Simulation summary

Crystal; Symmetry; Case; Functional; Remark; Result; experiment
Ruddlesden-Popper Sr2SnO4; I4/mmm, no. 139; ε_biax = -0.8% in the (110) plane; mBJ; doubtful; reciprocal of the direction-averaged inverse hole effective mass 1.764 m_e; -
ordered GaTe0.5Se0.5; R3m, no. 160; uniaxial [1-100] strain of +0.75%; PBE0@PBE; doubtful: the step to a band edge, which was taken from another method's bands, may not hold here; computed energy band gap 1.01 eV; GaTe0.5Se0.5 (alloy, monoclinic, C2/m): band gap 1.8 eV (nanostructure, photoluminescence)